DFT results

| formula | space group | case | functional | remark | result | expt. |
|---|---|---|---|---|---|---|
| permingeatite (Cu3SbSe4) | - | - | r²SCAN+D4 | - | lattice constant a 5.640 Å; lattice constant c 11.236 Å | a = 5.654, c = 11.256 Å (tetragonal) |
| BaSm2ZnO5 | #62 | - | revPBE | - | static dielectric constant 31.3 | static permittivity 18.5 (ceramic, microwave frequency (GHz)) |
| CsCl-type CsAu | #221 | - | AM05 | - | formation energy -0.15 eV per atom | - |
| Pb2O3 | #14 | using the r²SCAN-relaxed structure | DD-RSH-CAM with spin-orbit coupling | - | calculated least direct gap 2.59 eV | - |
| inverse Heusler Fe2CoSi | F-43m | - | PET-OMat (a learned potential that was trained on PBE), at its own relaxed structure and not DFT's | - | volume 11.0 Å³ per atom | - |
| wurtzite CdS | #186 | - | B3LYP | - | calculated band gap 2.28 eV | band gap 2.45 eV (wurtzite, direct) |
| rhodochrosite (MnCO3) | #167 | - | BEEF-vdW, with its ensemble's spread | - | formation energy -1.52 eV per atom | formation enthalpy -882.8 kJ/mol, or -1.83 eV/atom (powder, 298 K, precipitated solid) |
| CeCo3B2 | P6/mmm | - | MS2 | - | formation energy -0.37 eV per atom | - |
| NaV2O4 | #15 | - | r²SCAN+U | - | calculated least direct gap 0.48 eV | - |
| Laves phase CsBi2 | - | - | HSE06 | - | formation energy -0.28 eV per atom | - |
| K3Cu3Th2S7 | #63 | - | B3LYP | - | calculated band gap 2.90 eV | optical gap 2.49 eV (at an unstated temperature, by optical spectroscopy) |
| andradite (Ca3Fe2Si3O12) | - | - | vdW-DF2 | in its own antiferromagnetic order | magnetic moment 0.00 μB per atom | - |
| melilite-type Sr2MgSi2O7 | - | - | GGA-PBE | - | lattice constant a 8.090 Å; lattice constant c 5.221 Å | a = 8.011, c = 5.164 Å (295 K, powder XRD) |
| Cs2AgBiBr6 | #225 | structure relaxed with r2SCAN+rVV10 | HSE06 with spin-orbit coupling | - | calculated band gap 1.75 eV | band gap 2.3 eV (cubic double perovskite, powder, UV-Vis absorption) |
| SrBi2O6 | #162 | - | rVV10 | - | volume 16.5 Å³ per atom | volume 15.77 Å³/atom (diffraction) |
| filled skutterudite CaFe4Sb12 | - | - | r²SCAN+D3 | - | formation energy -0.11 eV per atom | - |
| spinel Er2CdS4 | - | - | HSEsol | 4f levels left out | calculated band gap 1.96 eV | band gap 1.8 eV (spinel) |
| wurtzite ZnO | - | using the r²SCAN-relaxed structure | PBEsol with ACBN0's U's | - | calculated band gap 3.01 eV | band gap 3.2 eV (bulk) |
| cubic spinel CdIn2O4 | - | using the r²SCAN-relaxed structure | PBEsol-1/2 | - | calculated band gap 3.11 eV | - |
| orthorhombic perovskite SmScO3 | - | - | PBE0 | - | bulk modulus 177 GPa | - |
| cubic RbBH4 | #216 | - | PBE0 | - | formation energy -0.42 eV per atom | RbBH4 (Fm-3m): formation enthalpy -246 kJ/mol (298 K) |
| hcp Zn | #194 | - | optB86b-vdW | - | longitudinal speed of sound 4.13 km/s; transverse speed of sound 2.35 km/s; Debye temperature 304 K | longitudinal speed of sound 4187 m/s (293 K, rolled), transverse speed of sound 2.41 km/s (polycrystal, 293 K), Debye temperature 327 K (hcp, approximate) |
| scheelite SrWO4 | I41/a | - | r²SCANh | - | calculated band gap 5.90 eV | - |
| CoSb2O6 | #136 | - | optB88-vdW | in its own antiferromagnetic order | magnetic moment 0.00 μB per atom | - |